First-principles data

At the r²SCAN+D3(BJ) level, ordered In0.25Ga0.75Te0.5Se0.5 in R3m (-1% biaxial strain in the (0001) plane) shows a lowest Γ-point phonon frequency excluding acoustic modes (imaginary reported as negative) of 17.64 cm-1.
According to MS-PBEl, F6SrZn2 in C2/m (+2.4% biaxial strain in the (001) plane) has a theoretical minimum direct energy gap of 5.199 eV.
At the DFT-r2SCAN level, S5SeSn6 in P-3m1 shows a volume per atom of 24.9 Å³ per atom.
At the DFT-PBEsol level, Al4NbSc in F-43m shows a longitudinal wave speed c_L in a polycrystal of 7.786 km s⁻¹, a speed of sound (shear waves, polycrystal) of 4.873 km s⁻¹ and a Debye temperature from elastic constants of 627.4 K.
According to DFT (LDA), Al4FeNi3 in P4/mmm has a density of states N(E) averaged over approximately E_F ± 0.2 eV of 0.592 states/eV per atom.
According to optB88-vdW, Cl3Cs2FH2 in Fmm2 (remark: without LO-TO splitting) has a highest phonon wavenumber at q = 0 (without LO–TO splitting) of 2282 cm-1.
According to rVV10, 1T-TaSe2 in P-3m1 (-1.6% uniaxial strain along [11-20]) (remark: without LO-TO splitting) has a highest phonon wavenumber at q = 0 (without LO–TO splitting) of 253 cm-1.
At the PET-OMat-S (machine-learned potential) level, CaCoIrSi2 in I-4m2 shows a ΔH_f of -0.78 eV atom⁻¹.
At the rVV10 level, Hf2PtSe3Te3 in Cm (-3% uniaxial strain along [010]) shows a theoretical minimum direct energy gap of 0.283 eV.
At the HSE06+D3 level, GeH3Cl in Cmc21 shows a lowest Γ-point phonon frequency excluding acoustic modes (imaginary reported as negative) of 44.93 cm-1.
According to DFT-r2SCAN, As2EuMg2 in P-3m1 (-1.5% biaxial strain in the (0001) plane) (remark: without LO-TO splitting) has a highest phonon wavenumber at q = 0 (without LO–TO splitting) of 287 cm-1.
According to MACE-MPA-0 (machine-learned potential), Br4Cs2Pd in I4/mmm has a volume per atom of 46.0 Å³ per atom.
At the DFT-HSE06 level, CaINSr in P-3m1 (-1% biaxial strain in the (0001) plane) shows a theoretical energy gap of 3.09 eV.
At the DFT-PBEsol level, NaAuS3 in C2/c shows an electron effective mass of 0.49 m_e.
At the MEAM (force field) level, CoTi3 in Immm (+3% shear strain between [100] and [001]) (remark: doubtful: it relaxed to a cell whose proportions differ from the given one's by over 8%) shows a strain energy per atom of 3.049 meV per atom and a shear stress of 2.160 GPa.
According to r²SCAN+rVV10, 2H-BaNiO3 (-1.5% biaxial strain in the (10-10) plane) has a volume per atom of 12.7 Å³ per atom. As measured, unstrained BaNiO3 (P63/mmc) has a volume of 13.20 Å³/atom (diffraction).
According to DFT-HSE06, Pd4Se in P-421c (-3% biaxial strain in the (001) plane) has a lowest Γ-point phonon frequency excluding acoustic modes (imaginary reported as negative) of 66.20 cm-1.
According to DFT-PBEsol, Ta2O5 in Pmmn (remark: without LO-TO splitting) has a highest phonon wavenumber at q = 0 (without LO–TO splitting) of 991 cm-1.
According to DFT-r2SCAN, WC-type HfS in P-6m2 has a density of states N(E) averaged over approximately E_F ± 0.2 eV of 0.062 states/eV per atom.
At the MACE-MPA-0 (machine-learned potential) level, K2Li2O4Pt in C2/m (+1% uniaxial strain along [001]) shows a volume per atom of 12.8 Å³ per atom.
At the r²SCAN+rVV10 level, W2S3O3 in C2/m shows a theoretical energy gap of 0.00 eV.
According to DFT-HSE06, AlSb3W2 in P-4m2 has a density of states N(E) averaged over approximately E_F ± 0.2 eV of 0.597 states/eV per atom.
At the DFT-HSE06 level, HfZn3Zr2 in P4/mmm shows a theoretical energy gap of 0.00 eV.
At the r²SCAN+D3(BJ)-ATM level, F3Lu in Pm-3m (started as R-3c) shows a relative permittivity ε_r (electronic contribution, averaged over directions) of 1.945, a direction-averaged n(0) of 1.395 and a double refraction (n_e − n_o) of 0.000. In the lab, F3Lu (Pnma) shows an electronic permittivity of 2.529 (along a, 295 K, polarized infrared reflectance) and a refractive index of 1.525 (at 589 nm).